First-principles data

Within rev-vdW-DF2, the cobalt nitride CoN₂ (P3̄m1) is found to have a ρ of 5.696 g/cm³, a mean nearest-neighbour distance of 1.886 Å, an a of 2.748 Å, a lattice constant c of 3.875 Å and a ⟨d⟩ from the N site to its 3 NNs of 1.886 Å.
In the lab, In2O3 (Ia-3) shows a density of 7.2 g/cm³. the indium oxide In₂O₃ (C2/m) was studied in PBE, where its ρ equals 6.693 g/cm³, its mean nearest-neighbour distance equals 2.111 Å, its a equals 12.33 Å, its b equals 3.364 Å, its lattice constant c equals 6.917 Å and its conventional unit cell angle β equals 106.2 °.
Within PBEsol, TaCd₂ intermetallic (Cmmm) is found to have a ρ of 11.95 g/cm³, a mean nearest-neighbour distance of 2.862 Å, an a of 3.858 Å, a b of 13.11 Å, a lattice constant c of 4.458 Å and a ⟨d⟩ from the Cd site to its 12 NNs of 3.003 Å.
Ce4AuPdCu2 (Pmmm) was studied in PBE, where its ρ equals 9.538 g/cm³, its mean nearest-neighbour distance equals 2.981 Å, its a equals 4.124 Å, its b equals 6.450 Å, its lattice constant c equals 6.486 Å and its ⟨d⟩ from the Pd site to its 12 NNs equals 3.160 Å.
When ZnSnN2 (Pna21) is measured, a = 5.954 Å (film, synchrotron XRD, on the paper's own axes). Within PBE, orthorhombic ZnSnN₂ (Pna2₁) is found to have a ρ of 6.332 g/cm³, a mean nearest-neighbour distance of 2.071 Å, an a of 5.905 Å, a b of 6.805 Å, a lattice constant c of 5.536 Å and a ⟨d⟩ from the Sn site to its 4 NNs of 2.091 Å.
Within rev-vdW-DF2, the vanadium hafnium selenide VHf₂Se₆ (P3̄m1) is found to have a ρ of 7.026 g/cm³, a mean nearest-neighbour distance of 2.621 Å, an a of 3.645 Å, a lattice constant c of 18.12 Å and a ⟨d⟩ from the Hf site to its 6 NNs of 2.656 Å.
As measured, SbO2 (phase not stated) has a density of 6.695 g/cm³ (specific gravity). SbO₂ (P4₂/mnm) was studied in PBEsol, where its ρ equals 6.306 g/cm³, its mean nearest-neighbour distance equals 2.126 Å, its a equals 4.922 Å, its lattice constant c equals 3.343 Å and its d_min(Sb–any atom) equals 2.126 Å.
CdHgAsI (R3m) was studied in PBE, where its ρ equals 6.041 g/cm³, its mean nearest-neighbour distance equals 2.724 Å, its a equals 4.593 Å, its lattice constant c equals 23.24 Å and its ⟨d⟩ from the I site to its 4 NNs equals 3.175 Å.
the magnesium nickel arsenide Mg₃Ni₃As₄ (P4̄3m) was studied in PBEsol, where its ρ equals 5.050 g/cm³, its mean nearest-neighbour distance equals 2.429 Å, its a equals 5.651 Å and its ⟨d⟩ from the Ni site to its 4 NNs equals 2.323 Å.
LaOs₃Sn₂ intermetallic (P6/mmm) was studied in PBE, where its ρ equals 12.90 g/cm³, its mean nearest-neighbour distance equals 2.805 Å, its a equals 5.742 Å, its lattice constant c equals 4.270 Å and its ⟨d⟩ from the Os site to its 8 NNs equals 2.787 Å.
In experiments on MoMnO4 (α, C2/m), the density is 4.05 g/cm³ (297 K, pycnometry). Within PBE, the molybdenum manganese oxide MoMnO₄ (Cmmm) is found to have a ρ of 5.538 g/cm³, a mean nearest-neighbour distance of 1.959 Å, an a of 6.488 Å, a b of 6.783 Å, a lattice constant c of 2.928 Å and a ⟨d⟩ from the Mo site to its 6 NNs of 1.978 Å.
Measurements on CuCrO2 (R-3m) find a = 2.97, c = 17.09 Å (3-layer polytype, powder). the copper chromium oxide CuCrO₂ (R3̄m) was studied in PBEsol (remark: not the ground state), where its ρ equals 5.692 g/cm³, its mean nearest-neighbour distance equals 1.870 Å, its a equals 2.965 Å, its lattice constant c equals 16.96 Å and its ⟨d⟩ from the Cr site to its 4 NNs equals 1.979 Å.